Simulation summary

| Crystal | Space group | Case | Method | Remark | Result | experiment |
|---|---|---|---|---|---|---|
| Sn₂Ge₃SSe₄ | Cm, No. 8 | ε_biax = -0.5% in the (001) plane | DFT-r2SCAN | - | longest Ge bond length in the first coordination shell 3.419 Å; out-of-plane strain ε⊥ for the (001) orientation 0.451 % | - |
| Li₃Ag | Fm3̄m, No. 225 | - | DFT-r2SCAN | without LO-TO splitting | highest Γ-point phonon frequency 359 cm^-1 | - |
| hexagonal WO3 | P6/mmm | - | PET-OMAD-S (machine-learned potential) | - | cell volume per atom 15.1 Å³/atom | volume = 14.99 Å³/atom (diffraction) |
| ScGe₂InTe₅ | P3m1, No. 156 | - | rev-vdW-DF2 | doubtful | DOS near EF (about ±0.2 eV) 0.155 states/eV per atom | - |
| CuMnSb | I4̄m2, No. 119 | ε_[001] = +1%, uniaxial | DFT-PBEsol | - | mean strain normal to the load axis -0.357 % | - |
| α-GaPO4 | P3121 | -0.75% biaxial strain in the (0001) plane | DFT-PBE | - | total energy per atom referenced to zero strain 0.564 meV/atom; half-trace of the in-plane stress tensor (compression negative) -0.538 GPa | - |
| HfZr₂Nb₂N₅ | I4mm, No. 107 | - | SevenNet-l3i5 (machine-learned potential) | - | min. optical phonon freq. at Γ (imag. as negative) 71.90 cm^-1 | - |
| Ga₄PAs₃ | P3m1, No. 156 | under an applied pressure of 6 GPa | TASK | - | calculated minimum direct band gap 1.745 eV | Ga4PAs3 (alloy, F-43m): band gap = 1.72 eV (film, photoluminescence) |